Crystal & Space group & Case & Theory & Remark & Result & experimental value \\
\hline
Sr-åkermanite (Sr2MgSi2O7) & P-421m & - & r²SCAN+D4 & - & calculated band gap 5.30 eV & optical gap = 7.29 eV (powder, 10 K, host exciton peak in synchrotron VUV excitation spectrum) \\
orthorhombic YbFeO₃ & - & - & RPBE & - & lattice constant a 5.743 Å; lattice constant b 7.540 Å; lattice constant c 5.318 Å & a = 5.557, b = 7.57, c = 5.231 Å (powder XRD, on the paper's own axes) \\
IrGe & Pnma & - & r2SCAN & - & volume 15.7 Å³ per atom & volume = 15.37 Å³/atom (diffraction) \\
NaCl-type SmS & - & 4f in valence & r²SCAN+rVV10 & - & spin moment of Sm 5.66 μB & - \\
half-Heusler TiCoSb & - & - & rev-vdW-DF2 & - & net magnetic moment 0.00 μB per atom & - \\
ilmenite FeTiO₃ & - & - & HSE06 & - & net magnetic moment 0.80 μB per atom & - \\
FeB-type YPt & Pnma & - & vdW-DF2 & - & volume 24.1 Å³ per atom & - \\
Fe₄O₅ & Cmcm & - & rev-vdW-DF2 & - & net magnetic moment 0.46 μB per atom & - \\
anglesite (PbSO₄) & - & - & PET-OMATPES (a learned potential that was trained on r²SCAN), at its own relaxed structure and not DFT's & - & formation energy -1.58 eV per atom & formation enthalpy = -219.5 kcal/mol (single crystal, 298 K) \\
cubic CaTiO₃ & - & - & MS2 & - & formation energy -3.22 eV per atom & CaTiO3 (orthorhombic perovskite, Pnma): formation enthalpy = -1660.6 kJ/mol (298 K) \\
AuBe5-type ZrNi₅ & - & - & HSE06+D3 & - & volume 11.9 Å³ per atom & - \\
LiGdF4 & I41/a & - & vdW-DF-cx & - & elastic constant C33 151 GPa; elastic constant C44 35.8 GPa; elastic constant C66 21.2 GPa & - \\
BaGa2Si2O8 & C2/c & - & revPBE & of the electrons alone, at long wavelengths & refractive index 1.68; birefringence 0.0114 & - \\
perovskite KCoF3 & Pm-3m & - & revPBE+D3 & - & spin moment of Co 2.51 μB & ordered moment = 3.3 μB (perovskite, for Co) \\
Ba2B6O9(OH)4 & P21 & - & BEEF-vdW & - & lattice constant a 6.996 Å; lattice constant b 8.820 Å; lattice constant c 8.621 Å; cell angle β 100.98 degrees & - \\
bixbyite In2O3 & Ia-3 & - & PBE & - & isotropic shear modulus 57.0 GPa; isotropic Young's modulus 151 GPa; isotropic Poisson's ratio 0.324; elastic constant C11 221 GPa; elastic constant C12 104 GPa; elastic constant C13 104 GPa & In2O3 (phase not stated): Young's modulus = 160.03 GPa (film, 298 K, crystallised by plasma bombardment at -800 V bias, on glass, 30 nm indentation depth, nanoindentation) \\
orthorhombic CsPbBr₃ & - & - & vdW-DF3-opt2 & it relaxed far from the starting structure & bulk modulus 18 GPa & bulk modulus = 17.5 GPa (orthorhombic perovskite, 300 K, high-pressure synchrotron powder XRD) \\
orthorhombic FeSi₂ & - & - & BEEF-vdW & - & lattice constant a 9.853 Å; lattice constant b 7.764 Å; lattice constant c 7.812 Å & a = 9.879, b = 7.799, c = 7.839 Å (on the paper's own axes) \\
KV4O10 & Cmcm & - & r²SCAN+U & - & lattice constant a 3.645 Å; lattice constant b 11.515 Å; lattice constant c 18.982 Å & a = 3.678, b = 11.612, c = 18.633 Å (diffraction, on the paper's own axes) \\
7M-Ca₂Ta₂O₇ & - & - & r²SCAN+D3 & - & formation energy -3.34 eV per atom & - \\
Na₂Zn₃(SeO₃)₄ & C2/c & - & revPBE & - & volume 16.5 Å³ per atom & volume = 14.16 Å³/atom (293 K, diffraction) \\
CaTi2O4-type MgCr₂O₄ & - & - & optB86b-vdW & - & spin moment of Cr 2.25 μB & MgCr2O4 (phase not stated): ordered moment = 2.63 μB (for Cr, 4.2 K) \\
spinel ZnCo₂O₄ & - & - & r²SCAN0 & without LO-TO splitting & highest zone-center phonon frequency 779 cm⁻¹ & ZnCo2O4 (spinel, Fd-3m): highest zone-centre phonon = 686.31 cm⁻¹ (A1g, Raman-active modes only, cation-disordered electrodeposited film) \\
Gd(NO₃)(OH)₂ & P2₁ & - & optB86b-vdW & - & lattice constant a 6.300 Å; lattice constant b 3.721 Å; lattice constant c 7.723 Å; cell angle β 96.56 degrees & - \\
L21 Co₂MnGe & - & - & revTPSS & - & lattice constant a 5.655 Å & a = 5.743 Å (Heusler) \\
LiNiPO4 & Pnma & - & HSEsol & - & formation energy -2.27 eV per atom & - \\
spinel MnFe₂O₄ & - & - & HSEsol & - & calculated least direct gap 1.46 eV & - \\
CsCdAuS₂ & Cmme & - & MS2 & - & volume 28.2 Å³ per atom & volume = 27.93 Å³/atom (diffraction) \\
zinc-blende InP & F-43m & - & revTPSS & - & isotropic shear modulus 30.3 GPa; isotropic Young's modulus 78.4 GPa; isotropic Poisson's ratio 0.294; elastic constant C11 89.4 GPa; elastic constant C12 50.3 GPa; elastic constant C13 50.3 GPa & shear modulus = 34.3 GPa (isotropic average of measured elastic constants), Young's modulus = 86 GPa, Poisson's ratio = 0.369 (zincblende, single crystal, 300 K, stress and transverse strain within {111} plane, from measured elastic constants, ultrasonic wave velocities), C11 = 101.1 GPa, C12 = 57.6 GPa (single crystal, 298 K) \\
C15 NdPt₂ & - & - & LDA & - & volume 18.6 Å³ per atom & volume = 18.98 Å³/atom (diffraction) \\
Ni31Si12 & P321 & - & r2SCAN & - & cohesive energy 5.11 eV per atom & - \\
cubic GaN & - & - & HSEsol & without LO-TO splitting & highest zone-center phonon frequency 564 cm⁻¹ & highest zone-centre phonon = 552 cm⁻¹ \\